Calculated properties

Calculations on neutral v(Mg) in CaMgAsBr [Pmm2, no. 25] (pure-element reservoirs, 32-atom supercell) with PBE yield a defect formation energy of 2.57 eV. Calculations on O(Cl) in vacancy-ordered double perovskite cesium titanium(IV) chloride (substituted fraction x = 1/24) with MACE-MPA-0 (machine-learned potential) yield a substitutional energy of -0.21 eV. With PBEsol, we obtain for the (11-20) surface of HfTaN2 [P-6m2, no. 187] (7.5 Å thin film) a γ_surf of 2.76 J/m^2. Calculations on the (110) surface of chalcopyrite cadmium germanium diphosphide [I-42d, no. 122] (8.1 Å thin film) with SevenNet-l3i5 (machine-learned potential) yield a γ_surf of 0.54 J/m^2. With PBEsol, we obtain for the (11-20) surface of FePtSi4 [R-3m, no. 166] (7.6 Å thin film) (remark: doubtful) a mean density of states in a window of roughly ±0.2 eV centred on E_F of 0.517 states/eV per atom. With PBE, we obtain for Cr6Cu2CN [Fm-3m] (remark: doubtful: the average over energy may be far from the value at the Fermi level itself, and can even change the other way) a mean density of states in a window of roughly ±0.4 eV centred on E_F of 1.288 states/eV per atom. Calculations on MoW2O9 [Cmmm, no. 65] with PBEsol yield a compression modulus of 181 GPa. Calculations on Pb substituting for Ga (site 2 of 2) in Ga3AlP4 [Amm2] (1 in 12) with PBEsol yield a calculated maximum bandgap in the neighbourhood of the Fermi energy of 0.723 eV and a calculated gap between the highest occupied and lowest unoccupied levels of 0.000 eV. With rev-vdW-DF2, we obtain for the (11-20) surface of Cu2GaAl2 [P3m1, no. 156] (4.1 Å thin film) a work function of 4.53 eV. With SevenNet-0+D3(BJ) (machine-learned potential), we obtain for NaLaOSe [R3m, no. 160] (remark: doubtful: the cell is unstable against strain in DFT) a G_Hill of 14.52 GPa, a VRH-averaged elastic modulus E of 39.49 GPa, a C11 of 103.2 GPa, a C12 of 63.25 GPa, a C13 of 27.48 GPa and a C33 of 43.80 GPa. Calculations on Be3ZnSTeSe2 [Cm, no. 8] with PBE yield an electron effective mass m* of 0.30 m_e. Calculations on SiGe [R-3m] with SevenNet-0 (machine-learned potential) yield a formation enthalpy of -0.02 eV/atom. Calculations on ordered SrZr0.5Ti0.5O3 [Fm-3m, no. 225] with WC yield a formation enthalpy of -3.30 eV/atom. With r2SCAN, we obtain for the (111) surface of vacancy-ordered double perovskite Cs2TeCl6 [Fm-3m] (18.7 Å film) (remark: doubtful: it includes the strain energy of another functional's geometry) a γ_surf of 0.08 J/m^2. When In0.5Ga0.5N (alloy, wurtzite, P63mc) is measured, the band gap is 1.75 eV (film, 295 K, optical absorption). Calculations on a neutral Ga interstitial in InGaN2 [P-4m2] (32-atom cell) with LDA yield a calculated maximum bandgap in the neighbourhood of the Fermi energy of 0.416 eV and a calculated gap between the highest occupied and lowest unoccupied levels of 0.000 eV. Calculations on the (001) surface of Ni3Sn4 [C2/m, no. 12] (5.0 Å thin film) with LDA yield a mean density of states in a window of roughly ±0.2 eV centred on E_F of 0.695 states/eV per atom.